Computed values

Compound  Space group  System  Method  K0 [GPa]  measured
ZnNaF3  Pm-3m  -  PBE  74  ZnNaF3 (Pnma): bulk modulus = 64.98 GPa (powder, synchrotron X-ray diffraction in a diamond anvil cell)
HgMgS2  P-4m2  [001] axis strained uniaxially by -1%  PBEsol  58  -
GaAlSb2  P-4m2  -  PBEsol  53  -
Al5Nb3  P4/mmm  -  r2SCAN  143  -
inverse perovskite AlSc3C  -  -  PET-OMAD-S (machine-learned potential)  97  -
Ga2BAs2Sb  I-4m2  -  PBEsol  76  -
fluorite-type Ga2Au  -  -  PBE  70  -
rock-salt KI  -  -  PBE  11  bulk modulus = 12.7 GPa (4.2 K)